Simulation summary

InTa7O19 in P-6c2
functional: r²SCAN+rVV10
magnetization M: 0.0 μ_B/atom

orthorhombic Fe$_2$O$_5$Sr$_3$ in Immm, No. 71
functional: r²SCAN+U
formation energy per atom: -2.5 eV atom⁻¹

monoclinic InSSb in C2/m, No. 12
functional: r²SCAN+rVV10
magnetization M: 0.0 μ_B/atom

orthorhombic CsScTe$_3$Zn in Cmcm, No. 63
functional: HSE
computed smallest valence-to-conduction band separation at the same k-point: 1.73 eV

Ba2Au3 in Cmcm
functional: r²SCAN
shear modulus G: 16 GPa
Young modulus: 43 GPa

La4Ge3 in I-43d
functional: TASK
excess of the minimum direct energy gap over E$_g$ (DFT, TASK functional): 0.00 eV

orthorhombic Mg$_3$RhSn in Cmcm, No. 63
functional: r²SCAN
D$_{calc}$: 5.04 g cm⁻³
signed distance to the hull of all other phases (positive above): 3 meV/atom
energy of cohesion: 3.15 eV atom⁻¹
N(E$_F$): 0.40 per eV per atom

AgBiOSe in P4/nmm
functional: HSE
computed bandgap: 1.1 eV
observed: band gap = 0.95 eV (powder, diffuse reflectance)

monoclinic CdMg$_2$Se$_3$ in Cc, No. 9
functional: r²SCAN+rVV10
bulk modulus B: 52 GPa

AlVO4 in P-1
functional: r²SCAN
absolute ratio of negative- to positive-Grüneisen mode contributions to thermal expansion at 300 K, calculated with r²SCAN: 20 %
direction-averaged CLTE at 300 K (full QHA with r2SCAN): 2.9 ×10⁻⁶ K⁻¹
r2SCAN thermal pressure coefficient between 300 and 1000 K: 1.59 MPa/K

Ta2O2(Se2O5)(SeO3)2 in Pc
functional: r²SCAN
computed smallest valence-to-conduction band separation at the same k-point: 3.17 eV

scheelite-type EuMoO$_4$
functional: r²SCAN
computed bandgap: 0.0 eV

ThGeSe in I4/mmm
functional: isotropic Eliashberg theory in PBEsol
superconducting critical temperature T$_c$ from the isotropic Eliashberg equations: 0.4 K

kagome-staircase Ni$_3$O$_8$V$_2$
functional: r²SCAN+U
formation energy per atom: -1.9 eV atom⁻¹

Ca12Be17O29 in F-43m
functional: r²SCAN
D$_{calc}$: 2.68 g cm⁻³
signed distance to the hull of all other phases (positive above): 21 meV/atom
energy of cohesion: 6.02 eV atom⁻¹

orthorhombic Ga$_2$Mg$_5$ in Ibam, No. 72
functional: LDA
D$_{calc}$: 3.21 g cm⁻³
signed distance to the hull of all other phases (positive above): -10 meV/atom
N(E$_F$): 0.36 per eV per atom